First-principles data

Ag2O3 [Fdd2], -1.5% uniaxial strain along [001]; DFT-PBEsol; volume per atom: 12.3 Å³/atom [observed: unstrained Ag2O3 (Fdd2): volume = 12.36 Å³/atom (diffraction)]
ScAl2N3 [Cmc21, no. 36]; DFT (r2SCAN); calculated density: 3.397 g/cm3; ⟨dNN⟩: 1.925 Å; unit-cell parameter a: 3.237 Å; b lattice parameter: 17.26 Å; length of lattice vector c: 4.932 Å; average distance from the Al site to its 4 nearest neighbors: 1.905 Å